Computed values

Calculations on Ti7Cu3Al4 (space group P4mm) with MACE-MPA-0 (machine-learned potential) yield an elastic tensor component C44 of 93.24 GPa.

With CHGNet 0.3.0 (machine-learned potential), we obtain for SrFeCO2 (space group P4/mmm) an elastic tensor component C44 of 33.58 GPa, a ν_VRH of 0.263, a longitudinal wave speed cL in a polycrystal of 5.517 km s⁻¹, an aggregate shear-wave velocity VS of 3.131 km s⁻¹ and a θD^el of 451.3 K.

Calculations on Ti4CP2 (space group P-62m) with SevenNet-l3i5 (machine-learned potential) yield an elastic tensor component C44 of 106.9 GPa, a ν_VRH of 0.283, a longitudinal wave speed cL in a polycrystal of 7.479 km s⁻¹, an aggregate shear-wave velocity VS of 4.114 km s⁻¹ and a θD^el of 570.7 K.

With DFT-PBE, we obtain for InGaAlSb3 (space group P3m1) (remark: doubtful) an elastic tensor component C44 of 21.58 GPa, a ν_VRH of 0.314, a HV (empirical estimate) of 2.741 GPa, a longitudinal wave speed cL in a polycrystal of 3.677 km s⁻¹, an aggregate shear-wave velocity VS of 1.915 km s⁻¹ and a θD^el of 200.4 K.

With MACE-MPA-0 (machine-learned potential), we obtain for Cd2Mg3Se3Te2 (space group R3m) an elastic tensor component C44 of 11.82 GPa, a ν_VRH of 0.342, a longitudinal wave speed cL in a polycrystal of 3.726 km s⁻¹, an aggregate shear-wave velocity VS of 1.825 km s⁻¹ and a θD^el of 194.0 K.

With GFN1-xTB (tight binding), we obtain for Sn4PbGe5 (space group R3m) an elastic tensor component C44 of 18.00 GPa, a ν_VRH of 0.353, a longitudinal wave speed cL in a polycrystal of 3.745 km s⁻¹, an aggregate shear-wave velocity VS of 1.786 km s⁻¹ and a θD^el of 194.0 K.

Calculations on Ti6ZnSn (space group P-6m2) with PET-OMAD-S (machine-learned potential) yield an elastic tensor component C44 of 68.13 GPa, a ν_VRH of 0.266, a longitudinal wave speed cL in a polycrystal of 5.859 km s⁻¹, an aggregate shear-wave velocity VS of 3.309 km s⁻¹ and a θD^el of 429.9 K.

Calculations on BeHg3S3Se (space group R3m) with PET-OMAD-S (machine-learned potential) yield an elastic tensor component C44 of 15.54 GPa, a ν_VRH of 0.384, a longitudinal wave speed cL in a polycrystal of 3.323 km s⁻¹, an aggregate shear-wave velocity VS of 1.440 km s⁻¹ and a θD^el of 170.2 K.

With DFT-PBEsol, we obtain for cubic molybdenum monocarbide (space group Fm-3m) (3 GPa) an elastic tensor component C44 of 123.5 GPa, a ν_VRH of 0.296, a longitudinal wave speed cL in a polycrystal of 8.239 km s⁻¹, an aggregate shear-wave velocity VS of 4.433 km s⁻¹ and a θD^el of 682.5 K. When MoC (hexagonal) at ambient pressure is measured, the Poisson's ratio is 0.204. When MoC (phase not stated) at ambient pressure is measured, the Debye temperature is 620 K.

Calculations on magnesium tin nitride (MgSnN2) (space group P3m1) with MACE-MPA-0 (machine-learned potential) yield an elastic tensor component C44 of 50.38 GPa, a ν_VRH of 0.301, a longitudinal wave speed cL in a polycrystal of 6.189 km s⁻¹, an aggregate shear-wave velocity VS of 3.302 km s⁻¹ and a θD^el of 450.4 K.

With PET-MAD-S 1.6 (machine-learned potential), we obtain for In2AuSb3 (space group P-3m1) an elastic tensor component C44 of 10.64 GPa, a ν_VRH of 0.412, a longitudinal wave speed cL in a polycrystal of 2.681 km s⁻¹, an aggregate shear-wave velocity VS of 1.038 km s⁻¹ and a θD^el of 117.2 K.

With MACE-MPA-0 (machine-learned potential), we obtain for CaPbNb2O6 (space group P4/mmm) an elastic tensor component C44 of 28.49 GPa, a ν_VRH of 0.365, a longitudinal wave speed cL in a polycrystal of 6.056 km s⁻¹, an aggregate shear-wave velocity VS of 2.789 km s⁻¹ and a θD^el of 393.1 K.

With DFT-r2SCAN, we obtain for niobium phosphide (NbP) (space group I41md) an elastic tensor component C44 of 108.3 GPa, a ν_VRH of 0.256, a longitudinal wave speed cL in a polycrystal of 7.333 km s⁻¹, an aggregate shear-wave velocity VS of 4.199 km s⁻¹ and a θD^el of 551.5 K. Experiment gives it a C44 of 109 GPa (tetragonal non-centrosymmetric, single crystal, 77 K, ultrasound pulse-echo).

With PET-OMat-S+D3(BJ) (machine-learned potential), we obtain for InGa3P4 (space group P-4m2) (using the InGa3As4 cell parameters) an elastic tensor component C44 of 47.75 GPa, a ν_VRH of 0.137, a longitudinal wave speed cL in a polycrystal of 4.918 km s⁻¹, an aggregate shear-wave velocity VS of 3.189 km s⁻¹ and a θD^el of 359.5 K.

With PET-OMat-S (machine-learned potential), we obtain for Cd4Hg2S3Se3 (space group P3m1) an elastic tensor component C44 of 13.61 GPa, a ν_VRH of 0.353, a longitudinal wave speed cL in a polycrystal of 3.421 km s⁻¹, an aggregate shear-wave velocity VS of 1.631 km s⁻¹ and a θD^el of 179.3 K.

Calculations on YLuAl2O6 (space group R3) with MACE-MPA-0 (machine-learned potential) yield an elastic tensor component C44 of 97.86 GPa, a ν_VRH of 0.232, a longitudinal wave speed cL in a polycrystal of 6.310 km s⁻¹, an aggregate shear-wave velocity VS of 3.728 km s⁻¹ and a θD^el of 566.0 K.

With MACE-MPA-0 (machine-learned potential), we obtain for WSiC2 (space group P-4m2) an elastic tensor component C44 of 74.27 GPa.

With PET-OMat-S (machine-learned potential), we obtain for Pt2Ni2GeSi3 (space group P4mm) an elastic tensor component C44 of 68.90 GPa.

Calculations on CdHgZnS3 (space group P3m1) with Stillinger-Weber (force field) yield an elastic tensor component C44 of 27.24 GPa, a ν_VRH of 0.314, a longitudinal wave speed cL in a polycrystal of 4.605 km s⁻¹, an aggregate shear-wave velocity VS of 2.399 km s⁻¹ and a θD^el of 280.6 K.

Calculations on Ni2CN (space group P4/mmm) with PET-OMat-S (machine-learned potential) yield an elastic tensor component C44 of 59.17 GPa, a ν_VRH of 0.384, a longitudinal wave speed cL in a polycrystal of 6.763 km s⁻¹, an aggregate shear-wave velocity VS of 2.934 km s⁻¹ and a θD^el of 485.4 K.

Calculations on Y2ScInN4 (space group R3m) with PET-MAD-S 1.6 (machine-learned potential) yield an elastic tensor component C44 of 90.70 GPa, a ν_VRH of 0.241, a longitudinal wave speed cL in a polycrystal of 7.047 km s⁻¹, an aggregate shear-wave velocity VS of 4.114 km s⁻¹ and a θD^el of 573.4 K.

With DFT-PBEsol, we obtain for fluorite-type ScH2 (space group Fm-3m) an elastic tensor component C44 of 82.63 GPa, a Drude plasma energy ħω_p averaged over directions of 4.790 eV, an orientationally averaged ρλ figure of merit of 12.39 10⁻¹⁶ Ω m², a ν_VRH of 0.224, a longitudinal wave speed cL in a polycrystal of 8.147 km s⁻¹ and an aggregate shear-wave velocity VS of 4.859 km s⁻¹.

With DFT-PBE, we obtain for metallic lithium (Li) (space group Im-3m) an elastic tensor component C44 of 11.36 GPa and a ν_VRH of 0.358. Measurements on it find a C44 of 10.8 GPa (bcc, single crystal, 78 K, adiabatic) and a Poisson's ratio of 0.36 (bcc).

With MEAM (force field), we obtain for aluminum nitride (AlN) (10 GPa) an elastic tensor component C44 of 71.31 GPa. As measured, AlN (P63mc) at ambient pressure has a C44 of 125 GPa.